PBEsol predicts that hexagonal NbP in P-6m2 has a volume of 16 Å³/atom.
PBE predicts that CsCl-type RhIn in Pm-3m has a volume of 17 Å³/atom. As measured, RhIn (Pm-3m) has a volume of 16.32 Å³/atom (diffraction).
PBE gives rhombohedral C2GeSi in R3m (biaxially strained by +1.6% in the (0001) plane) a volume of 12 Å³/atom.
GFN1-xTB (tight binding) predicts that tetragonal GeSi3 in P-4m2 (biaxially strained by +1.2% in the (110) plane) has a volume of 23 Å³/atom.
PET-OMat-S (machine-learned potential) gives hexagonal CTiVW in P63mc a volume of 13 Å³/atom.
PBEsol predicts that Rb in Im-3m has a volume of 86 Å³/atom. In experiments on it, the volume is 88.23 Å³/atom (77 K, diffraction).
GFN1-xTB (tight binding) predicts that orthorhombic CSi in Imm2 has a volume of 12 Å³/atom. In experiments on CSi (R3m), the volume is 10.35 Å³/atom (diffraction).
LDA predicts that defect chalcopyrite CdGa2Te4 in I-4 has a volume of 30 Å³/atom. As measured, it has a volume of 31.32 Å³/atom (diffraction).